Simulation summary

Calculations on CsLuMn2O6 (P-6m2, no. 187) with MACE-MPA-0 (machine-learned potential) yield a volume per atom of 12.8 Å3/atom.
Calculations on WAl4 (Cm, no. 8) (-0.5% strain applied along the [001] axis) with r2SCAN meta-GGA yield a volume per atom of 15.8 Å3/atom.
With SevenNet-l3i5+D3(BJ) (machine-learned potential), we obtain for TiPtS4 (P2/m, no. 10) a volume per atom of 18.2 Å3/atom.
In experiments on TiPd (Pm-3m), the volume is 16.08 Å³/atom (diffraction). Calculations on TiPd (R-3m, no. 166) with MEAM (force field) yield a volume per atom of 15.6 Å3/atom.
Calculations on TiSiO4 (Cmmm) (-0.8% biaxial strain in the (010) plane) with GGA-PBE yield a volume per atom of 9.2 Å3/atom.
With GFN1-xTB (tight binding), we obtain for ordered Zr0.25Ti0.75O2 (Cmmm, no. 65) a volume per atom of 9.8 Å3/atom.
Measurements on TiN (Fm-3m) find a volume of 9.51 Å³/atom (diffraction). Calculations on TiN with SCAN yield a volume per atom of 9.5 Å3/atom.
Calculations on Li2Ni3NbO8 (P6_3mc, no. 186) with SevenNet-l3i5 (machine-learned potential) yield a volume per atom of 10.3 Å3/atom.
Experimentally, ZnCr2S4 (Fd-3m) has a volume of 17.72 Å³/atom (diffraction). Calculations on spinel ZnCr2S4 (Fd-3m) with GGA-PBE yield a volume per atom of 18.0 Å3/atom.
Calculations on In2Au2O3S3 (C2, no. 5) (-1% (100) biaxial strain) with SevenNet-0 (machine-learned potential) yield a volume per atom of 19.1 Å3/atom.
Calculations on Sm2Te3 (Pnma) with DFT-LDA yield a volume per atom of 29.8 Å3/atom.
Calculations on La2Se3 (R-3m) with DFT-LDA yield a volume per atom of 31.3 Å3/atom.
Calculations on ReLi2Cl6 (R-3, no. 148) with DFT-LDA (remark: not the ground state) yield a volume per atom of 19.1 Å3/atom.
Calculations on Zr4C3N (R-3m, no. 166) (-0.8% (10-10) biaxial strain) with MACE-MPA-0 (machine-learned potential) yield a volume per atom of 12.8 Å3/atom.
With PBE+U, we obtain for CoZnFe4O8 (F-43m, no. 216) a volume per atom of 11.1 Å3/atom.
With GGA-PBE, we obtain for LiAgB2Si2 (P-3m1) (at 3 GPa) a volume per atom of 13.1 Å3/atom.
Calculations on CuPt-ordered Ga0.5Al0.5As (R3m, no. 160) (-1.5% strain applied along the [1-100] axis) with GGA-PBE yield a volume per atom of 23.6 Å3/atom.
With PBE+D3(BJ), we obtain for WReS2Se2 (P-6m2, no. 187) a volume per atom of 18.8 Å3/atom.
Calculations on K2NaNiAs2 (Ibam, no. 72) with GGA-PBE yield a volume per atom of 26.9 Å3/atom.
Calculations on InLiS (P4/mmm, no. 123) with GGA-PBE yield a volume per atom of 22.3 Å3/atom.
With GFN1-xTB (tight binding), we obtain for ordered Sn0.375Si0.625 (C2/c, no. 15) a volume per atom of 25.5 Å3/atom.
With GGA-PBEsol, we obtain for Ca5OSe4 (I4/mmm, no. 139) a volume per atom of 23.3 Å3/atom.
Calculations on Nb2Se5 (Pbam, no. 55) with GGA-PBEsol yield a volume per atom of 28.2 Å3/atom.
Calculations on wurtzite AlP (P6_3mc, no. 186) with revPBE+D3(BJ) yield a volume per atom of 19.9 Å3/atom.